Calculated properties

Ba3CoNbO7 (Aea2); PBE+U; volume 15.6 Å³/atom
orthorhombic HfO9Sr3TiZr (Amm2); DFT-r2SCAN; volume 13.4 Å³/atom
AgTaO3 (Cmcm); MACE-MPA-0 (machine-learned potential) (remark: doubtful: it relaxed to a cell whose proportions differ from the given one's by over 8%); volume 18.4 Å³/atom; vs observed: AgTaO3 (R3c): volume = 12.10 Å³/atom (diffraction)
hexagonal MoRu (P-6m2), -1% uniaxial strain along [11-20]; DFT-PBEsol; volume 14.3 Å³/atom
trigonal Mo2SSe2Te (P3m1), +1.6% biaxial strain in the (0001) plane; PBE+D3(BJ); volume 20.6 Å³/atom
cubic CdPb3Te4 (Pm-3m), +1.6% biaxial strain in the (001) plane; DFT-PBEsol; volume 32.8 Å³/atom
rhombohedral Cd2IP (R3m), -1% biaxial strain in the (0001) plane; DFT (LDA); volume 29.6 Å³/atom
tetragonal Ga2SnTe4 (I-4m2), at 4 GPa; PET-MAD-S 1.6 (machine-learned potential); volume 27.2 Å³/atom